Computed values

Compound	Space group	experimental value	Theory	Lattice constant a [Å]	Lattice parameter c [Å]
GeSe2	I-42d	a = 5.731, c = 9.691 Å (powder X-ray diffraction)	HSE06	6.007	9.535